Computed values

| compound | space group | case | theory | remark | result | observed |
|---|---|---|---|---|---|---|
| CaSnO3 | R-3 | Sc substituting for Sn, 1 in 8 | TASK | - | net spin moment of the cell 1 μB; largest spin moment on one atom 0.140 μB | - |
| 1T-HfTe2 | P-3m1 | W substituting for Hf, 1 in 9 | rev-vdW-DF2 | - | density of states within about 0.4 eV of the Fermi level 0.403 states/eV per atom | - |
| IrCeSb(010) slab | Pnma | t_film = 4.5 Å | PBEsol | - | surface energy 1.13 J/m2 | - |
| GaSc3O(110) slab | Cmcm | t_film = 12.7 Å | r2SCAN+D3(BJ)-ATM | - | work function 3.09 eV | - |
| Si3Ge2Sn | Pmm2 | - | r2SCAN+SOC | - | calculated widest gap near the Fermi level 0.210 eV; calculated gap between filled and empty levels 0.210 eV | - |
| CuRh3Ca2Sb4 | P-4m2 | neutral missing antimony atom (VSb) (site 2 of 3), 30-atom simulation cell | rev-vdW-DF2 | - | density of states within about 0.4 eV of the Fermi level 0.596 states/eV per atom | - |
| SnCl2 | C2/m | neutral Sn vacancy (6-fold site), 27-atom cell | HSE06 | doubtful | calculated widest gap near the Fermi level 2.018 eV | undoped SnCl2 (Pnma): band gap 3.9 eV (300 K, diffuse reflectance) |
| CuAuSeS3(001) slab | P2_1/m | t_film = 15.3 Å | HSE03+SOC | doubtful: it includes the strain energy of another functional's geometry | surface energy 0.15 J/m2 | - |
| Ni4Rh(101) slab | I4/m | t_film = 9.0 Å | r2SCAN+rVV10 | - | work function 4.67 eV | - |
| delafossite CuLaO2 | R-3m | europium-for-lanthanum substitution (EuLa), 1-in-8 replacement | MACE-MPA-0 (machine-learned potential) | - | substitution energy 1.77 eV | - |
| ordered Ta0.5Nb0.5As2 | P2/m | - | revTPSS | doubtful: it includes the strain energy of another functional's geometry | energy of formation -0.58 eV/atom | - |
| 4H-SnS2 | - | zinc-for-tin substitution (ZnSn), 1-in-8 replacement | HSE06 | doubtful: it includes the strain energy of another functional's geometry | substitution energy 2.67 eV | - |